Formula	Symmetry	System	Method	Remark	Result	expt.
N	P-1, triclinic	3 GPa	B3PW91	-	computed energy band gap 8.57 eV	N2 (Pa-3): optical gap 8.5 eV (film, 6 K, VUV absorption)
Co10CuPd	Cm, monoclinic	-	GGA-PBEsol	-	volume 10.8 A^3/atom	-
Ba2Pd2SeS3	C2, monoclinic	-	HSE	-	volume 26.6 A^3/atom	-
Pd8In	I4/mmm	-	LDA	-	volume 14.6 A^3/atom	-
CuFeCl3Br	P1, triclinic	-	r²SCAN	doubtful	hole effective mass m_h* harmonically averaged over directions 2.701 m0	-
InCuO	R-3m	-	MACE-MPA-0 (machine-learned potential)	doubtful: it relaxed to a cell whose proportions differ from the given one's by over 8%	ΔH_f -0.48 eV per atom	-
PbSiGe2	Amm2, orthorhombic	under uniaxial strain of +1.6% in the [100] direction, other dimensions fixed	PET-OMat-S (machine-learned potential)	-	E_strained − E_unstrained 1.802 meV/atom; uniaxial stress σ (positive in tension) 1.333 GPa	-
GaS	R-3m	+1.2% uniaxial strain along [11-20]	r²SCAN	doubtful	electron effective mass 0.51 m0	-
Ti4Mo	I4/m, tetragonal	+0.5% [100] uniaxial strain	EAM (force field)	-	volume 17.3 A^3/atom	-
HgCdSSe	P3m1, trigonal	-	GGA-PBEsol	-	volume 26.9 A^3/atom	-
K2FeO4	Cmcm, orthorhombic	-	GGA-PBEsol	-	largest single-site spin moment (m_max) 1.252 μB	-
CoPt7	I4/mmm, tetragonal	(001)-plane biaxial strain: -0.8%	GGA-PBEsol	-	D(E) averaged from about 0.2 eV below to about 0.2 eV above E_F 1.377 states/eV per atom; spin polarisation of the electronic states near the Fermi level -21.38 %; largest single-site spin moment (m_max) 2.012 μB; E_strained − E_unstrained 2.167 meV/atom; average in-plane stress (σ_xx + σ_yy)/2 (tensile > 0) -2.826 GPa	-
Sr2PtHg	R3m, rhombohedral	-	PET-MAD-S 1.6 (machine-learned potential)	-	arithmetic mean of the Voigt and Reuss shear moduli 11.51 GPa; Hill-averaged Young's modulus 31.03 GPa; second-order elastic constant C11 67.96 GPa; second-order elastic constant C12 52.05 GPa; second-order elastic constant C13 14.04 GPa; second-order elastic constant C33 39.78 GPa	-
CuGa2SiO6	P-6m2	-	MACE-MPA-0 (machine-learned potential)	doubtful: it includes the strain energy of another functional's geometry	ΔH_f -1.73 eV per atom	-
Y3Tl	Pm-3m, cubic	(111)-plane biaxial strain: +1.5%	LDA	-	lowest ω_opt(Γ) (< 0 if imaginary) 83.94 1/cm	-
Ba2Sc2Sn2O	I4/mmm	-	LDA	-	arithmetic mean of the Voigt and Reuss shear moduli 30.24 GPa; Hill-averaged Young's modulus 74.96 GPa; second-order elastic constant C11 96.19 GPa; second-order elastic constant C12 47.28 GPa; second-order elastic constant C13 21.72 GPa; second-order elastic constant C33 70.88 GPa	-
Mo2Co5Rh	Amm2	-	SevenNet-l3i5 (machine-learned potential)	-	ΔH_f -0.10 eV per atom	-
C10H6S2	P-1	-	r²SCAN+D3(BJ)+SOC	-	computed energy band gap 2.71 eV	-
EuCd	Pnma	-	GGA-PBEsol	-	polycrystalline longitudinal sound velocity 2.311 km/s; polycrystalline transverse sound velocity 1.041 km/s; Θ_D (elastic) 112.8 K	-
B2AsBi	R3m	+2% uniaxial strain along [11-20], other dimensions held	r²SCAN	-	E_strained − E_unstrained 4.568 meV/atom; uniaxial stress σ (positive in tension) 4.172 GPa	-
Ca2Au2AsSb	P3m1, trigonal	(0001)-plane biaxial strain: +1%	HSE	-	computed energy band gap 0.00 eV	-
CuPN2	I-42d	+2.4% biaxial strain in the (001) plane	HSE06+BSE	-	reflectance (589 nm) 16.98 %; real part of the complex refractive index at 589 nm 2.401	-
TiSiGe	Fdd2, orthorhombic	+1% [100] uniaxial strain	r²SCAN	-	maximum first-shell bond length around silicon 2.856 Å; mean transverse strain ε_trans -0.134 %	-
CdAl4SbAs3Se	Pm, monoclinic	(100)-plane biaxial strain: +2.25%	PET-OMat-S (machine-learned potential)	-	volume 26.7 A^3/atom	-
La2ZrSn2	Immm, orthorhombic	-	HSE	-	computed energy band gap 0.00 eV	-
C10H6Se2	P-1, triclinic	-	r²SCAN+D3(BJ)	-	volume 11.6 A^3/atom	volume 12.25 Å³/atom (298 K, diffraction)
Ba2AgLiTe2F2	P-4m2, tetragonal	-	LDA	-	ΔH_f -2.36 eV per atom	-
PtNi4	I4/m, tetragonal	(001)-plane biaxial strain: +2.4%	GGA-PBEsol	-	E_strained − E_unstrained 9.531 meV/atom; average in-plane stress (σ_xx + σ_yy)/2 (tensile > 0) 5.130 GPa	-
RhCo7	Fm-3m	-	BEEF-vdW	-	volume 11.6 A^3/atom	-
HfTi2Ni4Sb4	Ama2, orthorhombic	-	r²SCAN	-	electron effective mass 1.30 m0	-
HfSn3S7Te	P3m1	-	r²SCAN+rVV10	-	volume 24.0 A^3/atom	-
Ca8Co	Fm-3m	-	LDA	doubtful	D(E) averaged from about 0.2 eV below to about 0.2 eV above E_F 0.807 states/eV per atom	-